Calculated properties

B1WC predicts that InAlRaBr6 in R3, rhombohedral (remark: doubtful: it includes the strain energy of another functional's geometry) has an energy of mixing from RaIn2Br6 and RaAl2Br6 in the R3 structure of -11.31 meV/atom.

DFT-r2SCAN gives MgCd4STe4 in R3m, rhombohedral an energy of formation of -0.69 eV per atom.

TM gives MnCrCaP2 in I-4m2, tetragonal a theoretical band gap of 0.00 eV.

In experiments on unstrained Ti (P63/mmc), the resistivity is 42 μΩ cm (293 K, handbook value). DFT-PBEsol gives α-Ti in P63/mmc (+1% biaxial strain in the (10-10) plane) a resistivity at 300 K of 50.5 μΩ cm.

SevenNet-l3i5 (machine-learned potential) predicts that GaCo2Ge2 in P-3m1, trigonal has an energy of formation of -0.23 eV per atom.

DFT-r2SCAN gives Al2SSe2 in Cc (+2% biaxial strain in the (010) plane) a volume of 25.1 Å³ per atom.

Measurements on unstrained ZrC (Fm-3m) find a zone-centre TO phonon of 434 cm⁻¹ (zone-centre optical mode, TO and LO not distinguished). SG4 gives B1 ZrC (uniaxial [111] strain of -2%) (remark: without LO-TO splitting) a top optical phonon of 462 cm⁻¹.

DFT-r2SCAN gives Zn3PbTe4 in P-43m, cubic (remark: doubtful: the gap is so narrow that the bands may be inverted) a mean electron mass of 0.16 electron masses.

DFT-HSE06 predicts that Al3Rh3Ni2PdZn3 in Imm2 has a density of states within about 0.4 eV of the Fermi level of 0.245 states/eV per atom.

PET-MAD-S 1.6 (machine-learned potential) predicts that NiMo in Pmma, orthorhombic (+4.5% shear, axes [001] and [100]) (remark: without LO-TO splitting) has a top optical phonon of 270 cm⁻¹.

DFT-PBEsol gives CdZn2Se3 in Cmc21, orthorhombic a volume of 24.1 Å³ per atom.

vdW-DF3-opt2 gives Ga2Se2Te in Immm a theoretical band gap of 0.00 eV.

rVV10 predicts that ZrHfS3Se in Cm, monoclinic (remark: doubtful) has a mean electron mass of 0.64 electron masses.

DFT-PBEsol gives InRhIrZr in I-4m2, tetragonal an elastic constant C13 of 165.9 GPa, an elastic constant C33 of 296.1 GPa, an elastic constant C44 of 102.3 GPa, a Drude plasma energy (mean over directions) of 4.792 eV, a Drude plasma energy (in the basal plane) of 1.939 eV and a Drude plasma energy (along c) of 7.834 eV.

WC predicts that AgB in R-3m (remark: doubtful) has a mean Fermi velocity of 8.316 10⁵ m/s.

HISS+SOC predicts that NiSrSeO6 in P312, trigonal has an elastic constant C33 of 175.0 GPa, an elastic constant C44 of 52.09 GPa, a Poisson's ratio (Hill average) of 0.280, a longitudinal speed of sound in a polycrystal of 6.753 km/s, a transverse speed of sound in a polycrystal of 3.733 km/s and an elastic Debye temperature of 542.0 K.